Computed values

With r²SCAN+rVV10, we obtain for Cr2Re4O16(O2)·12H2O [P-1] a theoretical band gap of 1.89 eV. With hybrid DFT (HSE06), we obtain for neodymium disulfide (NdS$_{2}$) [P2$_{1}$/c] (remark: 4f levels left out) a theoretical band gap of 1.02 eV. Calculations on CdAlGeAs$_{3}$ [I$\bar{4}$] with r²SCAN+rVV10 yield a theoretical band gap of 0.81 eV. Calculations on Na$_{3}$AgPd$_{2}$Te$_{4}$ [Pmn2$_{1}$] with an optimally tuned hybrid with spin-orbit coupling yield a theoretical band gap of 1.14 eV. With hybrid DFT (HSE06), we obtain for HgZnSeI$_{2}$ [Cm] a theoretical band gap of 2.25 eV. Calculations on TiSnO$_{4}$ [P2$_{1}$/c] with r²SCAN+rVV10 yield a theoretical band gap of 2.23 eV. With r²SCAN+U, we obtain for NiZrO$_{3}$ [Cmcm] a theoretical band gap of 3.21 eV. Calculations on Lu$_{4}$O$_{5}$ [I2$_{1}$2$_{1}$2$_{1}$] with r²SCAN+rVV10 yield a theoretical band gap of 0.44 eV. Calculations on Cr$_{15}$Ga [Pm$\bar{3}$m] with DFT (r2SCAN) yield a theoretical band gap of 0.00 eV. With hybrid DFT (HSE06), we obtain for Ag$_{2}$Cu(SO$_{4}$)F$_{2}$ [Cm] a theoretical band gap of 3.48 eV. With DFT (r2SCAN), we obtain for PdHf$_{2}$O$_{6}$ [Pbcn] a theoretical band gap of 1.49 eV. Calculations on Ru$_{3}$Bi$_{5}$ [R$\bar{3}$m] with r²SCAN+rVV10 yield a theoretical band gap of 0.00 eV. Calculations on Cu$_{4}$AgZn$_{4}$Ga [P4/m] with hybrid DFT (HSE06) yield a theoretical band gap of 0.00 eV. With DFT (r2SCAN), we obtain for AlMo$_{4}$N$_{5}$ [P3m1] a theoretical band gap of 0.00 eV. With hybrid DFT (HSE06), we obtain for rhombohedral silver bismuth selenide [R$\bar{3}$m] a theoretical band gap of 0.70 eV. In the lab, AgBiSe2 (P-3m1) shows a band gap of 0.6 eV (at an unstated temperature). With DFT (r2SCAN), we obtain for tricopper silicide (Cu$_{3}$Si) [I4/mmm] (no spin) a theoretical band gap of 0.00 eV. With hybrid DFT (HSE06), we obtain for ThTe$_{2}$I$_{2}$ [P$\bar{1}$] a theoretical band gap of 2.02 eV. Calculations on Sc$_{2}$Ir$_{2}$B [Cmcm] with DFT (r2SCAN) yield a theoretical band gap of 0.00 eV. With hybrid DFT (HSE06), we obtain for FeAl$_{3}$N$_{4}$ [P3m1] a theoretical band gap of 2.82 eV. With hybrid DFT (HSE06), we obtain for Cs4SnTe4 [P-43m] a theoretical band gap of 2.10 eV. With DFT (r2SCAN), we obtain for Mn$_{2}$Fe$_{5}$GaN$_{8}$ [I4/mmm] a theoretical band gap of 0.00 eV. With r²SCAN+rVV10, we obtain for In$_{4}$C$_{10}$F$_{7}$ [P1] (no spin) a theoretical band gap of 0.12 eV. With hybrid DFT (HSE06), we obtain for Be$_{4}$AlO$_{4}$N [P3m1] a theoretical band gap of 6.70 eV. Calculations on Mg$_{5}$P$_{2}$Te$_{2}$ [P$\bar{3}$m1] with r²SCAN+rVV10 (remark: without spin-orbit coupling) yield a theoretical band gap of 0.05 eV.